hafnium(IV) nitride (Fd3̄m, cubic); PET-MAD-S 1.6 (machine-learned potential); lattice thermal conductivity at 300 K, averaged over x, y and z 20.63 W/(m·K); mean κ_lat of the monoisotopic crystal at T = 300 K 20.78 W/(m·K)
NBrCl (P-1), +0.8% biaxial strain in the (100) plane; HSE06+D3; volume 30.1 A^3/atom
Mg₂Zn₅STe₆ (R3m, rhombohedral); rev-vdW-DF2 (remark: doubtful: it includes the strain energy of another functional's geometry); E_form -0.56 eV atom⁻¹
NbMo₂C₂N (Amm2, orthorhombic); HSE06 hybrid DFT; density of states within about 0.2 eV of the Fermi energy 0.121 states/eV per atom
WC-type zirconium monosulfide; r2SCAN+D3(BJ)-ATM; volume 17.7 A^3/atom; vs experiment: ZrS (P4/nmm): volume 19.88 Å³/atom (diffraction)
Li₂HgSiSe₄ (I4̄2m, tetragonal); HISS; volume 23.6 A^3/atom
ZrCuSn (P6₃/mmc, hexagonal); rSCAN; density of states within about 0.2 eV of the Fermi energy 0.359 states/eV per atom; E − E(P63mc) 14.39 meV atom⁻¹
CsRbGeF₄Br₂ (I4̄m2, tetragonal); DFT-LDA; E_form -2.43 eV atom⁻¹